Simulation summary

With DFT-LDA, we obtain for In4Cl3Br [P4/mmm] (remark: doubtful) a hole mass (harmonic mean over directions) of 0.179 m_e.

With SevenNet-0+D3(BJ) (machine-learned potential), we obtain for BiSb3SeTe5 [No. 8] (-3% isotropic strain within the (100) plane) a volume of 30.3 Å³/atom.

Calculations on gallium monoarsenide with GFN1-xTB (tight binding) yield a volume of 24.1 Å³/atom. Experiment gives it a volume of 22.59 Å³/atom (diffraction).

With GGA-PBEsol, we obtain for CoNi4Cu5 [No. 187] (-1.5% isotropic strain within the (0001) plane) (remark: doubtful) a strain normal to the (0001) plane of 0.896 %.

With GGA-PBE, we obtain for PtCuAl3 [No. 156] (+1% isotropic strain within the (0001) plane) a strain normal to the (0001) plane of -0.426 %.

Calculations on Tm2Ni2Sn [No. 127] with GGA-PBE yield a volume of 19.2 Å³/atom.

With optB86b-vdW, we obtain for Fe3Sn [No. 194] (fixed Fe3Ge cell) a net moment of 1.49 μB/atom. As measured, Fe3Sn (P63/mmc) has a net moment of 1.7 μB/atom (at 2 K, by SQUID magnetometry, on a single crystal).

Calculations on ordered WSe0.25S1.75 [No. 8] (-1.6% isotropic strain within the (100) plane) with PBE+D3(BJ) yield a volume of 17.3 Å³/atom.

With GGA-PBEsol, we obtain for PbCaFe2O6 [P4/mmm] a density of states within about 0.2 eV of the Fermi level of 0.228 states/eV per atom, a spin polarisation near the Fermi level of -24.36 % and a largest spin moment on one atom of 2.886 μB.

With HSE06@PBE, we obtain for BaTeSe [No. 69] a calculated smallest direct gap of 1.856 eV.

Calculations on Ag2MnSnS4 [I-42m] (+1% biaxial strain in the (001) plane) with GGA-PBEsol yield a volume of 22.7 Å³/atom.

Calculations on LiAuTe [No. 70] (-1.5% [010] uniaxial strain) with GGA-PBE yield an energy relative to the unstrained cell of 0.286 meV/atom and a uniaxial stress, positive in tension of -0.213 GPa.

Calculations on CrMoN2 [No. 166] with GGA-PBEsol (remark: not the ground state) yield a net moment of 0.65 μB/atom.

Calculations on HfZrCSe [No. 160] ((0001) in-plane biaxial strain of +2.4%, no out-of-plane cell relaxation) with GGA-PBEsol yield a calculated band gap of 0.00 eV.

With HSEsol, we obtain for In2GaPAs2 [No. 156] (+3% [0001] uniaxial strain) a calculated band gap of 0.41 eV.

Calculations on a sheet of tungsten(IV) telluride with GGA-PBE yield a work function of 4.41 eV.

Calculations on InAlAsSb [P3m1] with HSE06 hybrid DFT yield a calculated smallest direct gap of 0.672 eV.

With GGA-PBEsol, we obtain for Ga6N5As [No. 8] a density of states within about 0.4 eV of the Fermi level of 0.048 states/eV per atom.

With GGA-PBE, we obtain for LaPd2P2 [No. 139] a density of states within about 0.2 eV of the Fermi level of 0.312 states/eV per atom.

Calculations on Ta2Fe3Pd [P63/mmc] with GGA-PBE yield an energy of formation of -0.15 eV/atom.

Calculations on Sn3PbSeS3 [No. 221] with GGA-PBEsol yield a volume of 24.9 Å³/atom.

Calculations on MoO3 [Pm-3m] with DFT-LDA yield a calculated band gap of 0.00 eV. Experimentally, MoO3 (Pnma) has a band gap of 2.8 eV (powder, diffuse reflectance).

Calculations on TlAlPAs [Pmm2] (on the lattice of InAlPAs) with PET-OMat-S (machine-learned potential) (remark: without LO-TO splitting) yield a top optical phonon of 407 cm-1.

With rev-vdW-DF2, we obtain for ordered SnS0.5Se0.5 [No. 31] (-0.5% [001] uniaxial strain) a longest distance from S to its first shell of neighbours of 2.717 Å and a mean transverse strain of 0.133 %.